First-principles data

DFT (PBEsol) run on CdZnO2 (P3m1, #156) finished: volume = 13.9 Å³ per atom
PET-OMat-S (machine-learned potential) run on PtNi3Ge4 (Pm, #6) (remark: without LO-TO splitting) finished: top optical phonon = 267 cm⁻¹
DFT (PBE) run on Li6TeO6 (R-3), +2.4% biaxial strain in the (0001) plane finished: lattice constant a = 5.932 Å, lattice constant c = 13.39 Å, density = 3.239 g/cm³, mean distance to the nearest neighbour = 1.967 Å, shortest distance from Li to its first shell of neighbours = 1.972 Å, longest distance from Li to its first shell of neighbours = 2.183 Å [measured: unstrained Li6TeO6 (R-3): a = 7.922, c = 6.956 Å (diffraction)]
r2SCAN meta-GGA run on TiTaO4 (P-421m, #113), (001) plane strained biaxially by -0.75% finished: strain normal to the (001) plane = 0.721 %
DFT (PBEsol) run on MgVAsO6 (Cm, #8) finished: volume = 12.5 Å³ per atom
DFT (PBE) run on GaS, sheet finished: ionization potential = 6.11 eV
PET-OMat-S (machine-learned potential) run on germanium finished: bulk modulus = 56 GPa [measured: bulk modulus = 77 GPa (diamond cubic)]
DFT-LDA run on Mo4S5SeTe2 (P3m1), at 3 GPa (remark: doubtful) finished: density of states within about 0.4 eV of the Fermi level = 0.102 states/eV per atom